{"compound": "ordered AlP0.75As0.25", "space_group": "Amm2", "system": "neutral Cu_{i}, supercell size: 32 atoms, reference: pure elements", "method": "SevenNet-l3i5 (machine-learned potential)", "E_f [eV]": 0.9}
{"compound": "CdF2", "system": "sheet", "method": "revPBE+D3(BJ)", "calculated maximum gap around the Fermi energy [eV]": 3.957, "calculated E_LUMO − E_HOMO [eV]": 3.957}
{"compound": "ordered WS0.25Se1.75", "space_group": "Pm", "system": "neutral V_{W} (site 2 of 4), supercell size: 24 atoms, reference: pure elements", "method": "rev-vdW-DF2", "remark": "doubtful: it includes the strain energy of another functional's geometry", "E_f [eV]": 4.6}
{"compound": "ordered Ba0.5Sr0.5HfO3", "space_group": "Imm2", "system": "F_{O} (site 2 of 3), x_F = 16.7%", "method": "r2SCAN", "calculated maximum gap around the Fermi energy [eV]": 4.456, "calculated E_LUMO − E_HOMO [eV]": 0.000}
{"compound": "zinc-blende NbN", "space_group": "F-43m", "system": "(110) surface, 10.1 Å film", "method": "PBE", "surface formation energy [J/m2]": 0.9}
{"compound": "CSi4", "space_group": "C2/m", "system": "neutral C_{Si} (site 2 of 4), 30-atom supercell, Si-rich conditions", "method": "AM05", "remark": "doubtful: it includes the strain energy of another functional's geometry", "E_f [eV]": -0.8}
{"compound": "(110)-oriented ordered CuIn0.5Al1.5 surface", "space_group": "Fmm2", "system": "film thickness 4.3 Å", "method": "PBEsol", "mean nearest-neighbour distance [angstrom]": 2.513, "height difference between the highest and lowest nuclei in the film [angstrom]": 3.327, "shortest interatomic contact [angstrom]": 2.432}
{"compound": "MnP-type CrP", "space_group": "Pnma", "method": "PBE", "remark": "doubtful: it includes the strain energy of another functional's geometry", "heat of formation [eV/atom]": -0.6, "observed": "formation enthalpy = -124.2 kJ/mol (298.15 K, chemical vapour transport equilibria)"}
{"compound": "2H-WS2", "space_group": "P63/mmc", "method": "r2SCAN+rVV10", "V/N [Å^3/atom]": 18, "observed": "volume = 17.68 Å³/atom (diffraction)"}
{"compound": "GeSb2S2Te2", "space_group": "R3m", "system": "2D form, 1L", "method": "PBEsol", "remark": "doubtful", "EA [eV]": 5.9}
{"compound": "SnGeSe2", "space_group": "Pmn21", "method": "PBE0@PBE", "calculated maximum gap around the Fermi energy [eV]": 1.519, "calculated E_LUMO − E_HOMO [eV]": 1.519}
{"compound": "(0001)-oriented LiZn3 surface", "space_group": "P63/mmc", "system": "film thickness 8.7 Å", "method": "PBEsol", "workfunction [eV]": 4.2}
{"compound": "ordered W0.5Mo0.5O3", "space_group": "P4cc", "method": "r2SCAN", "remark": "doubtful", "hole effective mass (harmonic mean over directions) [m_0]": 1.777}
{"compound": "ordered Ba0.5Ca0.5HfO3", "space_group": "I-42m", "method": "MACE-MPA-0 (machine-learned potential)", "heat of formation [eV/atom]": -3.5}
{"compound": "TaWN2", "space_group": "Pmm2", "system": "neutral W_{Ta}, 32 atoms/cell", "method": "r2SCAN+SOC", "DOS near E_F (about ±0.4 eV) [states/eV per atom]": 0.383}
{"compound": "ZrGe2O6", "space_group": "C222", "method": "PBE", "m_e* [m_0]": 0.95}